How well do first-principles methods describe Ba5AlIr2O11 (Pnma)?

Volume. Calculations give 15.78 Å³/atom with r2SCAN meta-GGA. In the lab it is 15.93 Å³/atom (diffraction).